Simulation summary

monoclinic Pb4GeSe3Te2 [#8], on the lattice of Pb4SnSe3Te2; PET-OMAD-S (machine-learned potential) (remark: without LO-TO splitting); ω_max(Γ): 170 cm⁻¹
gallium telluride, nanosheet, +1.5% biaxial strain in its plane; PET-OMat-S (machine-learned potential) (remark: without LO-TO splitting); ω_max(Γ): 263 cm⁻¹
monoclinic SnGeO4 [#14], +0.8% biaxial strain in the (001) plane; PBEsol (remark: without LO-TO splitting); ω_max(Γ): 682 cm⁻¹
orthorhombic Sn2GePb5 [#25]; PBE (remark: without LO-TO splitting); ω_max(Γ): 173 cm⁻¹
WC-type niobium nitride [#187], at 4 GPa; PBE (remark: without LO-TO splitting); ω_max(Γ): 531 cm⁻¹
CdHg2 [P6/mmm]; PBE (remark: without LO-TO splitting); ω_max(Γ): 66 cm⁻¹
hexagonal boron antimonide [#187]; PBE+D2 (remark: without LO-TO splitting); ω_max(Γ): 720 cm⁻¹
orthorhombic Hf2SrBaO6 [#44], at 5 GPa; r2SCAN (remark: without LO-TO splitting); ω_max(Γ): 846 cm⁻¹
alpha-tungsten trioxide [#129]; PBE (remark: without LO-TO splitting); ω_max(Γ): 1011 cm⁻¹
monoclinic HfSSe [#12], +3.6% shear strain between [010] and [100]; PET-OMat-S+D3(BJ) (machine-learned potential) (remark: without LO-TO splitting); ω_max(Γ): 309 cm⁻¹
tetragonal rutile tin dioxide, +3% uniaxial strain along [001]; SevenNet-0 (machine-learned potential) (remark: without LO-TO splitting); ω_max(Γ): 694 cm⁻¹; vs experiment: unstrained SnO2 (rutile, P42/mnm): highest zone-centre phonon 776 cm⁻¹ (B2g Raman)
trigonal platinum disulfide [#164], +2% biaxial strain in the (0001) plane; LDA (remark: without LO-TO splitting); ω_max(Γ): 354 cm⁻¹; vs experiment: PtS2 (P-3m1): highest zone-centre phonon 343 cm⁻¹ (film, Raman)
tetragonal zinc indium selenide [#82], +2.25% biaxial strain in the (001) plane; r2SCAN (remark: without LO-TO splitting); ω_max(Γ): 209 cm⁻¹
monoclinic Ge2SnN4 [#11]; MACE-MPA-0 (machine-learned potential) (remark: without LO-TO splitting); ω_max(Γ): 769 cm⁻¹
hexagonal GaInSeTe [#187]; PBE+D3(BJ) (remark: without LO-TO splitting); ω_max(Γ): 276 cm⁻¹
monoclinic Ge2Si [#12], at 2 GPa; GFN1-xTB (tight binding) (remark: without LO-TO splitting); ω_max(Γ): 406 cm⁻¹
tetragonal Zn2SeTe [#115]; PET-OMat-S (machine-learned potential) (remark: without LO-TO splitting); ω_max(Γ): 181 cm⁻¹
tetragonal Al2NiCo [#123], at 4 GPa; r2SCAN (remark: without LO-TO splitting); ω_max(Γ): 408 cm⁻¹
rhombohedral SiSn [#166]; GFN1-xTB (tight binding) (remark: without LO-TO splitting); ω_max(Γ): 400 cm⁻¹
tetragonal SnPbSSe [#123], +1% uniaxial strain along [110]; PET-OMat-S (machine-learned potential) (remark: without LO-TO splitting); ω_max(Γ): 95 cm⁻¹
Ti2CTe2 [I4/mmm]; r2SCAN+rVV10 (remark: without LO-TO splitting); ω_max(Γ): 537 cm⁻¹
rhombohedral InScY2N4 [#160]; PET-MAD-S 1.6+D3(BJ) (machine-learned potential) (remark: without LO-TO splitting); ω_max(Γ): 620 cm⁻¹
B2 rhodium aluminide; PBEsol (remark: without LO-TO splitting); ω_max(Γ): 288 cm⁻¹
Na2TaNbO6 [P4/mmm]; PBEsol (remark: without LO-TO splitting); ω_max(Γ): 882 cm⁻¹